crystal, space group, system, expt., method, result
NbVSe4, Pm, on the lattice of NbMoSe4, -, r2SCAN+D3(BJ), DOS near E_F (about ±0.2 eV) 0.199 states/eV per atom; DOS spin polarization near E_F -67.94 %; shear modulus (VRH average) 28.85 GPa; aggregate Young's modulus Y (VRH) 72.23 GPa; maximum atom-resolved spin moment 1.390 μB; isotropic Poisson ratio (VRH) 0.252
CuGa2PS2, #119, uniaxially strained by +3% along [001], -, HSE06, average volume per atom 19.7 A^3/atom
TiRhCu4, F-43m, -, -, r2SCAN, mass per unit volume 8.942 g/cc; avg. NN distance r_NN 2.503 angstrom; lattice parameter a 6.700 angstrom; mean distance d_avg of the 16 nearest atoms from the Ti site 2.809 angstrom
InSc2Al4N7, R3m, -1% biaxial strain in the (0001) plane, -, HSE06, calculated minimum vertical band gap 2.646 eV
chrome carbide (Cr3C2), #63, "(001) biaxial strain, ε = +2%", -, r2SCAN, longest Cr bond length in the first coordination shell 2.169 angstrom; (001) out-of-plane strain -1.486 %
AgCu2Al5, #8, -, -, PET-OMat-S (machine-learned potential), heat of formation -0.08 eV per atom
TaCo6Cu, #123, uniaxially strained by +3% along [001], -, r2SCAN, DOS near E_F (about ±0.2 eV) 0.672 states/eV per atom; DOS spin polarization near E_F -81.67 %; maximum atom-resolved spin moment 1.782 μB
pyrite-type lead(IV) oxide, -, -, PbO2 (P42/mnm): volume 13.88 Å³/atom (diffraction), AM05, average volume per atom 13.0 A^3/atom